Calculated properties

tetragonal Gd1 K1 Te4 (space group P4/nbm) by DFT-r2SCAN -> volume 34.8 Å3/atom; vs experimental value: volume 33.85 Å³/atom (diffraction)
orthorhombic Cl1 F2 P1 (space group Pnma) by r2SCAN+D4 -> lattice energy (E$_{latt}$) 31.7 kJ/mol
tetragonal Co1 Mg1 N1 (space group P4$_2$/mmc) by DFT-r2SCAN -> E$_{form}$ -0.33 eV atom⁻¹
NaCrAs (space group P4/nmm) by DFT-r2SCAN -> volume 19.6 Å3/atom
PbSnS3 (space group P21/m) by DFT-r2SCAN -> ρ 5.37 g/cm^3, energy relative to competing phases 106 meV atom⁻¹, cohesive energy (E$_{coh}$) 3.45 eV atom⁻¹; vs experimental value: PbSnS3 (orthorhombic, Pnma): density 5.96 g/cm³
tetragonal K1 Mg1 P1 (space group P4/nmm) by DD-r2SCANH -> E$_g$^dir − E$_g$ (DD-r2SCANH) 0.04 eV
hexagonal Cr1 F2 I2 K1 (space group P$\bar{6}$2m) by r2SCAN+U -> calculated E$_g$ 1.12 eV
rhombohedral Cr3 Li2 O8 Sn1 (space group R$\bar{3}$m) by DFT-r2SCAN (remark: the magnetic order is undecided) -> highest magnetic moment on any atom 2.22 Bohr magnetons, magnetization 0.00 T, Fermi-level spin polarization magnitude 0.0 %, energy of the lowest non-ferromagnetic order relative to the ferromagnetic state -2 meV per magnetic atom
orthorhombic Co2 Gd1 Ni4 Si4 (space group Amm2) by DFT-r2SCAN -> E$_{form}$ -0.60 eV atom⁻¹
Zr2RuAl3 (space group P63/mmc) by DFT-r2SCAN -> E$_{form}$ -0.69 eV atom⁻¹
monoclinic Ga2 O3 (space group P2$_1$/m) by r2SCAN+U -> E$_{form}$ -2.16 eV atom⁻¹; vs experimental value: Ga2 O3 (C2/m): formation enthalpy -2.24 eV/atom (298 K)
Zr(OH)2S (space group P4mm) by r2SCAN+rVV10 -> ρ 3.76 g/cm^3, energy relative to competing phases 241 meV atom⁻¹, cohesive energy (E$_{coh}$) 4.99 eV atom⁻¹